First-principles data

| Compound | Symmetry | Case | Method | Remark | V/N [A^3/atom] | lab value |
|---|---|---|---|---|---|---|
| inverse perovskite Sc3InN | - | -0.5% biaxial strain in the (001) plane | DFT-PBEsol | - | 17.1 | unstrained Sc3InN (Pm-3m): volume = 17.60 Å³/atom (diffraction) |
| lithium tantalum niobium oxide Li2TaNbO6 | R3, no. 146 | -1% uniaxial strain along [0001] | PET-OMAD-S (machine-learned potential) | - | 10.5 | - |
| InPb2NbO6 | P4/mmm | - | DFT-r2SCAN | - | 13.9 | - |
| indium gallium nitride InGa3N4 | Pm-3m, no. 221 | - | DFT-PBEsol | - | 10.3 | - |
| tungsten zirconium carbide WZrC2 | R-3m, no. 166 | - | PET-OMat-S (machine-learned potential) | - | 11.6 | - |
| tungsten tin oxide WSnO4 | P4/mmm, no. 123 | - | DFT-PBE | - | 10.8 | WSnO4 (Pnna): volume = 13.65 Å³/atom (diffraction) |
| intermetallic NaGa4 | I4/mmm, no. 139 | -1.2% biaxial strain in the (001) plane | DFT-PBEsol | doubtful | 19.5 | unstrained NaGa4 (I4/mmm): volume = 20.17 Å³/atom (diffraction) |
| Sb4 Si3 | P31c, no. 159 | - | DFT-PBEsol | - | 28.6 | - |
| Zr3W3Zn4 | Amm2 | - | PET-OMAD-S (machine-learned potential) | - | 16.4 | - |
| zirconium titanium nitride Zr2TiN3 | P2_1/m, no. 11 | - | DFT-PBEsol | - | 11.0 | - |
| Cd2 S3 Se2 Zn3 | R3m, no. 160 | -3% uniaxial strain along [0001] | DFT-PBEsol | - | 22.4 | - |
| intermetallic AuCu6 | R-3m, no. 166 | -0.5% uniaxial strain along [0001] | PET-OMat-S (machine-learned potential) | - | 12.9 | - |
| Cd1 S2 Se2 Zn3 | R3m, no. 160 | - | DFT-r2SCAN | - | 22.5 | - |
| intermetallic TiWIr2 | P4/mmm, no. 123 | - | SCAN | - | 14.5 | - |
| intermetallic Ir3Ga | P6_3/mmc, no. 194 | - | PET-OMat-S (machine-learned potential) | - | 14.6 | - |
| tin silicide SnSi7 | Cm, no. 8 | - | DFT-r2SCAN | - | 21.7 | - |
| defect chalcopyrite CdGa2Se4 | - | - | DFT-r2SCAN | - | 26.1 | volume = 25.28 Å³/atom (diffraction) |
| N2 Se1 Ti2 | Cmc2_1, no. 36 | - | SevenNet-l3i5+D3(BJ) (machine-learned potential) | - | 17.0 | - |
| barium calcium arsenide BaCa2As2 | P-3m1, no. 164 | - | DFT-PBEsol | - | 32.1 | - |
| perovskite YCrO3 | - | +1% biaxial strain in the (100) plane | MACE-MPA-0+D3(BJ) (machine-learned potential) | not the ground state | 11.4 | - |
| hafnium cobalt nickel silicide Hf3Co4Ni2Si6 | Fmmm, no. 69 | - | DFT-PBEsol | - | 13.0 | - |
| β-TeO3 | - | at 10 GPa | r2SCAN+rVV10 | - | 10.5 | TeO3 (R-3c) at ambient pressure: volume = 11.35 Å³/atom (diffraction) |
| intermetallic NbWCo4 | F-43m, no. 216 | -3% uniaxial strain along [001] | MACE-MPA-0 (machine-learned potential) | - | 12.3 | - |
| Pb | Fm-3m, no. 225 | - | DFT (LDA) | - | 28.5 | volume = 30.32 Å³/atom (diffraction) |